* Cs2H2SiP4O14 (P-1): r2SCAN average volume per atom 14.6 Å3/atom; vs observed: volume = 14.38 Å³/atom (diffraction)
* Ca3Al8 (Immm): r2SCAN average volume per atom 22.5 Å3/atom
* RaPaO3 (Pnma): r2SCAN average volume per atom 18.2 Å3/atom
* Fr2KCrF6 (Fm-3m): r²SCAN+U average volume per atom 18.8 Å3/atom
* WP (P-6m2): r2SCAN average volume per atom 14.5 Å3/atom; vs observed: WP (Pnma): volume = 14.39 Å³/atom (diffraction)
* Cu(H3PO4)2(H2PO4)2 (P-1): r²SCAN+rVV10 average volume per atom 9.2 Å3/atom
* CsRbNaAs (P-3m1): r²SCAN+rVV10 average volume per atom 37.1 Å3/atom
* Mg4PdAgAu2 (R-3m): r2SCAN average volume per atom 17.1 Å3/atom
* BaCuSi (P213): r2SCAN average volume per atom 24.1 Å3/atom
* Mo4Mn (I4/m): r2SCAN average volume per atom 15.3 Å3/atom
* Er3CrS6 (Pnnm): r2SCAN average volume per atom 19.5 Å3/atom; vs observed: volume = 19.48 Å³/atom (293 K, diffraction)
* Ni5Si (P-62m): r2SCAN average volume per atom 10.4 Å3/atom
* K2DyNpO6 (Fm-3m): r2SCAN average volume per atom 15.4 Å3/atom
* C13H8Br2INO (P-1): r²SCAN+rVV10 average volume per atom 12.4 Å3/atom
* Ni6Zn5In (Immm): r2SCAN average volume per atom 12.2 Å3/atom
* YAgAl (Imm2): r2SCAN average volume per atom 21.5 Å3/atom
* PbNpBr6 (C2/m): r²SCAN+rVV10 average volume per atom 35.5 Å3/atom
* FeI2Cl2 (Cmmm): r²SCAN+U+rVV10 average volume per atom 30.0 Å3/atom
* La2Cr3Si4 (P21/c): r2SCAN average volume per atom 20.3 Å3/atom
* Sc2TiNi3 (Immm): r2SCAN average volume per atom 15.2 Å3/atom
* Rb2NaAmBr6 (Fm-3m): r²SCAN+rVV10 average volume per atom 35.7 Å3/atom
* KHgIBr2 (P21/m): r²SCAN+rVV10 average volume per atom 35.6 Å3/atom
* La2RhRuO8 (P-1): r2SCAN average volume per atom 14.1 Å3/atom
* Ca3PdZn (P21/m): r2SCAN average volume per atom 27.4 Å3/atom